| Crystal | Symmetry | System | Functional | Result | experiment |
|---|---|---|---|---|---|
| skutterudite Ru$_{4}$CeP$_{12}$ | - | with r2SCAN cell and atomic positions | HISS | calculated band gap 0.23 eV | band gap 0.08 eV (filled skutterudite, NMR) |
| orthorhombic CuFe$_{2}$S$_{3}$ | - | - | PBE+U | bulk modulus 60 GPa | bulk modulus 55 GPa (orthorhombic cubanite, single crystal, 300 K, single-crystal XRD compression) |
| Ca2MgSi2O7 | P-421m | - | HSE06+D3 | formation energy -3.16 eV per atom | formation enthalpy -3863 kJ/mol (akermanite, 298 K) |
| tetragonal BiCuOSe (bismuth copper oxyselenide) | P4/nmm | - | revPBE+D3 | elastic constant C33 103 GPa; elastic constant C44 41.6 GPa; elastic constant C66 49.6 GPa | - |
| cubic HgTe (mercuric telluride) | F-43m | - | PBE0 | calculated least direct gap 0.41 eV | band gap 0 eV (a semimetal, at an unstated temperature) |
| fluorite CdF2 | Fm-3m | - | MS2 | longitudinal speed of sound 4.89 km/s; transverse speed of sound 2.26 km/s; Debye temperature 316 K | longitudinal speed of sound 4.829 km/s (fluorite, 295 K, Hill average of single-crystal constants, ultrasonic pulse), transverse speed of sound 2.26 km/s (fluorite, 295 K, Hill average of single-crystal constants, ultrasonic pulse), Debye temperature 317 K (CaF2 type, 298 K, diffraction, X-ray Debye-Waller factors) |
| monoclinic CuF2 | P21/c | - | B3LYP | calculated band gap 4.53 eV | - |
| olivine-type lithium nickel phosphate | - | - | revPBE | calculated band gap 1.49 eV | optical gap 5.1 eV (powder, main absorption edge in diffuse reflectance) |
| orthorhombic Ba$_{4}$Ru$_{3}$O$_{10}$ | Cmce | - | vdW-DF-cx | formation energy -2.08 eV per atom | - |
| RbCaF3 | Pm-3m | - | MS2 | calculated band gap 6.93 eV | band gap 10.8 eV (perovskite, impurity luminescence excitation spectrum) |
| PbHfO3 | Pbam | - | r2SCAN+rVV10 | cohesive energy 6.48 eV per atom | - |
| cubic Laves phase LaAl2 | Fd-3m | - | BEEF-vdW | elastic constant C33 143 GPa; elastic constant C44 43.5 GPa; elastic constant C66 43.5 GPa | - |
| 1T-zirconium diselenide | P-3m1 | - | r2SCAN+D4 | formation energy -1.58 eV per atom | - |
| zirconium nickel tin half-Heusler | - | using the r²SCAN-relaxed structure | diffusion Monte Carlo | cohesive energy 4.96 eV per atom | - |
| cubic copper(I) nitride | - | using the r²SCAN-relaxed structure | r2SCANh | calculated band gap 0.75 eV | band gap 1.75 eV |
| CrC6O6 | Pnma | - | BEEF-vdW | formation energy -0.81 eV per atom | - |